compound  symmetry  case  theory  remark  result  experiment
Zn6SSe2Te3  P3m1  -  PET-OMat-S (machine-learned potential)  -  elastic stiffness coefficient c44 20.56 GPa  -
diamond cubic lead  -  -  DFT-r2SCAN  -  elastic stiffness coefficient c44 13.81 GPa; Hill-averaged Poisson ratio 0.355; v_L (polycrystal) 2.281 km/s; v_t (polycrystal) 1.081 km/s; elastic-constant Debye temperature T_D 104.5 K  Pb (Fm-3m): Poisson's ratio = 0.44 (polycrystal, 295 K), longitudinal speed of sound = 1960 m/s, or 1.96 km/s (298 K, rolled), transverse speed of sound = 0.7 km/s (isotropic), Debye temperature = 88 K (approximate value)
In3P2Sb  P3m1  -  PET-OMat-S (machine-learned potential)  -  elastic stiffness coefficient c44 22.83 GPa  -
SrZrS2F2  P4mm  -  SevenNet-0 (machine-learned potential)  -  elastic stiffness coefficient c44 35.27 GPa  -
KSnSb  P6_3mc  -  PET-OMAD-S+D3(BJ) (machine-learned potential)  -  elastic stiffness coefficient c44 18.76 GPa; Hill-averaged Poisson ratio 0.261; v_L (polycrystal) 3.072 km/s; v_t (polycrystal) 1.746 km/s; elastic-constant Debye temperature T_D 179.5 K  -
Cu3Au-type ScPt3  -  -  DFT-r2SCAN  -  elastic stiffness coefficient c44 123.3 GPa; Hill-averaged Poisson ratio 0.301; v_L (polycrystal) 4.627 km/s; v_t (polycrystal) 2.469 km/s; elastic-constant Debye temperature T_D 327.2 K  -
SnTiSi2O8  I-4m2  -  SevenNet-l3i5 (machine-learned potential)  -  elastic stiffness coefficient c44 61.82 GPa; Hill-averaged Poisson ratio 0.333; v_L (polycrystal) 8.372 km/s; v_t (polycrystal) 4.192 km/s; elastic-constant Debye temperature T_D 640.2 K  -
LaAuIn  P-62m  -  MACE-MPA-0 (machine-learned potential)  -  elastic stiffness coefficient c44 39.94 GPa; Hill-averaged Poisson ratio 0.311; v_L (polycrystal) 3.270 km/s; v_t (polycrystal) 1.711 km/s; elastic-constant Debye temperature T_D 192.3 K  -
Hf3Zr2C4N  R3m  -  SevenNet-l3i5 (machine-learned potential)  -  elastic stiffness coefficient c44 155.0 GPa; Hill-averaged Poisson ratio 0.237; v_L (polycrystal) 6.478 km/s; v_t (polycrystal) 3.801 km/s; elastic-constant Debye temperature T_D 538.2 K  -
Cd2Zn2Se2TeS  P3m1  -  DFT-PBEsol  -  elastic stiffness coefficient c44 16.13 GPa; Hill-averaged Poisson ratio 0.344; v_L (polycrystal) 3.829 km/s; v_t (polycrystal) 1.868 km/s; elastic-constant Debye temperature T_D 211.8 K  -
NaLiTa2O6  R3  -  MACE-MPA-0 (machine-learned potential)  -  elastic stiffness coefficient c44 19.69 GPa; Hill-averaged Poisson ratio 0.281; v_L (polycrystal) 4.297 km/s; v_t (polycrystal) 2.371 km/s; elastic-constant Debye temperature T_D 338.7 K  -
lutetium tantalate (LuTaO4)  I-4m2  -  MACE-MPA-0 (machine-learned potential)  -  elastic stiffness coefficient c44 31.11 GPa; Hill-averaged Poisson ratio 0.369  -
rock-salt niobium carbide  -  -  optB88-vdW  -  elastic stiffness coefficient c44 162.6 GPa; Hill-averaged Poisson ratio 0.227; v_L (polycrystal) 8.564 km/s; v_t (polycrystal) 5.090 km/s; elastic-constant Debye temperature T_D 744.4 K  C44 = 150 GPa (rock salt, single crystal), Poisson's ratio = 0.22 (298 K), Debye temperature = 637 K (NaCl type, 298 K, diffraction, X-ray Debye-Waller factors)
Zr3Si3N8  P-6  -  PET-OMAD-S (machine-learned potential)  -  elastic stiffness coefficient c44 34.69 GPa; Hill-averaged Poisson ratio 0.385  -
wurtzite InAs  P63mc  -  DFT (LDA)  doubtful  elastic stiffness coefficient c44 21.99 GPa; Hill-averaged Poisson ratio 0.313; Vickers hardness (empirical model) 3.862 GPa; v_L (polycrystal) 4.076 km/s; v_t (polycrystal) 2.125 km/s; elastic-constant Debye temperature T_D 233.6 K  InAs (F-43m): Poisson's ratio = 0.28 (polycrystal), longitudinal speed of sound = 4.2 km/s, transverse speed of sound = 2.35 km/s, Debye temperature = 250 K; InAs (sphalerite, F-43m): Knoop hardness = 3.84 GPa (25 g load)
FeAu2Ni  P4/mmm  -  PET-OMat-S (machine-learned potential)  not the ground state  elastic stiffness coefficient c44 75.55 GPa; Hill-averaged Poisson ratio 0.390; v_L (polycrystal) 3.700 km/s; v_t (polycrystal) 1.573 km/s; elastic-constant Debye temperature T_D 215.6 K  -
beta-Si3N4  P63/m  started as P63/m  PET-OMAD-S (machine-learned potential)  -  elastic stiffness coefficient c44 83.83 GPa  C44 = 108 GPa (single crystal, Brillouin scattering)
HgZnS2  P3m1  -  SevenNet-l3i5+D3(BJ) (machine-learned potential)  -  elastic stiffness coefficient c44 16.33 GPa; Hill-averaged Poisson ratio 0.369; v_L (polycrystal) 3.805 km/s; v_t (polycrystal) 1.734 km/s; elastic-constant Debye temperature T_D 205.7 K  -
Zr6CN3  R3  -  PET-MAD-S 1.6 (machine-learned potential)  -  elastic stiffness coefficient c44 112.5 GPa; Hill-averaged Poisson ratio 0.226; v_L (polycrystal) 6.933 km/s; v_t (polycrystal) 4.124 km/s; elastic-constant Debye temperature T_D 554.8 K  -
MoTaN2  P6_3/mmc  -  MACE-MPA-0 (machine-learned potential)  -  elastic stiffness coefficient c44 141.0 GPa; Hill-averaged Poisson ratio 0.324; v_L (polycrystal) 7.302 km/s; v_t (polycrystal) 3.730 km/s; elastic-constant Debye temperature T_D 569.9 K  -
Sn3SeTe2  P-3m1  -  DFT (LDA)  -  elastic stiffness coefficient c44 54.17 GPa; Hill-averaged Poisson ratio 0.244; v_L (polycrystal) 3.878 km/s; v_t (polycrystal) 2.256 km/s; elastic-constant Debye temperature T_D 241.8 K  -
zinc-blende tantalum carbide  -  -  DFT-PBE  -  elastic stiffness coefficient c44 85.63 GPa; Hill-averaged Poisson ratio 0.340; v_L (polycrystal) 5.417 km/s; v_t (polycrystal) 2.670 km/s; elastic-constant Debye temperature T_D 369.3 K  TaC (Fm-3m): Poisson's ratio = 0.24 (experiment of Brown et al. 1966), Debye temperature = 489 K (calorimetric, computed per mole of metal atoms only, low-temperature specific heat)
fluorite-type cobalt disilicide  -  -  DFT-PBE  -  elastic stiffness coefficient c44 87.06 GPa  C44 = 84 GPa (single crystal, 298 K, ultrasonic)
CdHg4S5  R3m  -  PET-MAD-S 1.6 (machine-learned potential)  -  elastic stiffness coefficient c44 10.33 GPa  -
body-centered cubic sodium  -  -  DFT-PBEsol  -  elastic stiffness coefficient c44 6.32 GPa; Hill-averaged Poisson ratio 0.341  C44 = 4.19 GPa (single crystal, 299 K, low reliability), Poisson's ratio = 0.342 (bcc)
Nb2Cu3Ag  R-3m  -  PET-OMat-S (machine-learned potential)  -  elastic stiffness coefficient c44 61.19 GPa; Hill-averaged Poisson ratio 0.341; v_L (polycrystal) 4.942 km/s; v_t (polycrystal) 2.425 km/s; elastic-constant Debye temperature T_D 329.1 K  -
Pb2TiNbO6  P4/mmm  -  SevenNet-l3i5 (machine-learned potential)  -  elastic stiffness coefficient c44 58.22 GPa  -
Ti3C2Ta  P6_3/mmc  -  PET-OMat-S (machine-learned potential)  -  elastic stiffness coefficient c44 33.97 GPa; Hill-averaged Poisson ratio 0.349; v_L (polycrystal) 5.774 km/s; v_t (polycrystal) 2.784 km/s; elastic-constant Debye temperature T_D 395.9 K  -
Sr2GaSbO6  P4/mmm  at the lattice parameters of Ba2GaSbO6  DFT-PBE  -  elastic stiffness coefficient c44 64.61 GPa; Hill-averaged Poisson ratio 0.217; v_L (polycrystal) 5.828 km/s; v_t (polycrystal) 3.504 km/s; elastic-constant Debye temperature T_D 481.5 K  -
Y2InN3  P-3m1  -  PET-OMat-S (machine-learned potential)  -  elastic stiffness coefficient c44 89.54 GPa; Hill-averaged Poisson ratio 0.235; v_L (polycrystal) 6.557 km/s; v_t (polycrystal) 3.860 km/s; elastic-constant Debye temperature T_D 526.4 K  -
In2PAs  P-4m2  -  DFT-PBE  doubtful  elastic stiffness coefficient c44 33.87 GPa; Hill-averaged Poisson ratio 0.295; Vickers hardness (empirical model) 3.837 GPa; v_L (polycrystal) 4.210 km/s; v_t (polycrystal) 2.271 km/s; elastic-constant Debye temperature T_D 247.7 K  -
NbMoN2  P-6m2  -  PET-MAD-S 1.6 (machine-learned potential)  -  elastic stiffness coefficient c44 146.6 GPa; Hill-averaged Poisson ratio 0.282; v_L (polycrystal) 7.151 km/s; v_t (polycrystal) 3.939 km/s; elastic-constant Debye temperature T_D 599.4 K  -